Li2GeO3 (Cmc21, #36) | HSE06 hybrid DFT | calculated direct band gap: 5.65 eV; vs measured: optical gap 6.0 eV
KYCu2O4 (P4/mmm), (001) surface | r2SCAN meta-GGA | specific surface energy: 0.55 J/m2
alpha-Ta5Si3 (I4/mcm) | r2SCAN meta-GGA (remark: −3.35 eV on another face) | r2SCAN-calculated nitrogen adsorption energy ΔE_N: -2.94 eV
NdCuS2 (P21/c) | r2SCAN meta-GGA | ρ: 5.66 g/cm^3 | signed distance to the hull of all other phases (positive above): -34 meV/atom
Ruddlesden-Popper Ca3Ru2O7 | r2SCAN meta-GGA | ρ: 4.97 g/cm^3 | signed distance to the hull of all other phases (positive above): 8 meV/atom | cohesive energy: 5.49 eV atom⁻¹ | electronic density of states at the Fermi level N(EF): 0.30 per eV per atom
ZrPt8 (I4/mmm), (301) surface | BEEF-vdW, on RPBE's structures | energy of adsorption Ead of hydrogen at the BEEF-vdW level: -0.33 eV | energy of adsorption Ead of sulfur at the BEEF-vdW level: -1.74 eV | ΔE_H* − ΔE_S* from BEEF-vdW: 1.41 eV
Ca7AlIr16O48 (Cm) | r2SCAN meta-GGA | compression modulus: 104 GPa
MoPt3 (Pm-3m, #221) | r2SCAN meta-GGA | G: 110 GPa | elastic modulus: 291 GPa
InAsSe3 (Cmc21, #36) | r²SCAN+rVV10 | enthalpy of formation: -0.40 eV atom⁻¹
ordered Mg0.2Cd0.8Te (I-4m2, #119), neutral tellurium vacancy (V_{Te}) | r²SCAN+rVV10 | change in net magnetic moment per vacancy: 0.00 μ_B
W2B (Cmcm, #63) | r2SCAN meta-GGA | cell volume per atom: 12.2 Å^3/atom; vs measured: W2B (I4/mcm): volume 12.26 Å³/atom (diffraction)
Ti2MoPb (Fm-3m) | r2SCAN meta-GGA | enthalpy of formation: -0.02 eV atom⁻¹
A15 W3Si (Pm-3n, #223), (211)-oriented surface | r2SCAN meta-GGA | specific surface energy: 2.78 J/m2
rock-salt HfC, (100)-oriented surface | RPBE (remark: on (100), next to C and Hf) | RPBE activation energy for H2 dissociation from the gas phase: 0.72 eV | DFT-RPBE transition state energy for dissociative chemisorption of H2: 0.72 eV | RPBE dissociative adsorption energy of H2 (adjacent fragments): 0.53 eV
YPd3Ga2 (P6/mmm, #191) | r²SCAN, harmonic | min ω_opt(Γ) (r2SCAN, < 0 if imaginary): -40 cm-1 | highest Γ-point phonon frequency without LO-TO splitting (r2SCAN): 256 cm-1 | lowest wavenumber of the cell-doubling phonons calculated with r2SCAN (negative if imaginary): -44 cm-1 | largest-magnitude imaginary frequency in the r2SCAN phonon spectrum (shown as negative, 0 if none): -44 cm-1 | phonon cutoff frequency from r2SCAN: 295 cm-1
AgIn2AsTe2 (I-4m2) | r²SCAN+rVV10 | enthalpy of formation: -0.33 eV atom⁻¹
BiAl(BO3)2 (R-3, #148) | the study of doping limits (r²SCAN, against HSE06's band edges) | Fermi-level limit for hole doping, measured upward from the top of the valence band: 0.91 eV | n-type Fermi-level pinning position below the conduction band edge: 1.94 eV
ordered Ta0.5Nb0.5O2 (I41, #80) | r2SCAN meta-GGA | compression modulus: 242 GPa
Zr3Ta2C5 (R-3m, #166), interstitial sulfur (S_{i}) | r2SCAN meta-GGA | change in the cell's net magnetic moment due to a single sulfur interstitial: 0.00 μ_B
orthorhombic CaNbO3, (001)-oriented surface | r²SCAN+rVV10 | specific surface energy: 1.57 J/m2
Cu5Ge2 (Cmcm, #63), interstitial carbon (C_{i}) | r2SCAN meta-GGA | ΔV on adding one C atom: 12.3 Å^3 | change in the cell's net magnetic moment due to a single carbon interstitial: 0.00 μ_B
Cs4BaI6 (R-3c, #167) | G0W0 with the Bethe-Salpeter equation (from r²SCAN) | calculated optical bandgap at the G0W0/BSE level: 5.52 eV | energy of the lowest-lying direct excitonic state at the G₀W₀+BSE level: 5.52 eV | calculated Eb of the optical-gap exciton: 0.82 eV
Ga3SiCN3 (P3m1, #156) | r2SCAN meta-GGA | ρ: 5.45 g/cm^3 | signed distance to the hull of all other phases (positive above): 82 meV/atom | cohesive energy: 4.94 eV atom⁻¹
LiBiS2 (R-3m, #166), no spin | r2SCAN meta-GGA | enthalpy of formation: -0.85 eV atom⁻¹
BaSr5O6 (C2/m, #12) | r2SCAN meta-GGA | magnetic moment per atom: 0.00 Bohr magnetons per atom
BaY2PdO5 (P4/mbm, #127) | HSEsol | calculated band gap: 4.11 eV
CrO2 (Pnma, #62), (101)-oriented surface | r²SCAN+U+rVV10 | vacuum work function: 6.60 eV
MoBe16Sn7Ge8As32 (P-4, #81) | r2SCAN meta-GGA (remark: the magnetic order is undecided) | magnetic moment per atom: 0.03 Bohr magnetons per atom
breyite (CaSiO3) (P-1), neutral O vacancy | r2SCAN meta-GGA | change in net magnetic moment per vacancy: 0.00 μ_B
Li24CuNb7O28 (P1, #1) | r2SCAN meta-GGA | calculated band gap: 0.89 eV
TaTe4 (P4/mcc, #124), (210)-oriented surface | r²SCAN+rVV10 | vacuum work function: 4.21 eV
SrRu2Ga2C (P4/mmm, #123), (001)-oriented surface | r2SCAN meta-GGA | specific surface energy: 1.17 J/m2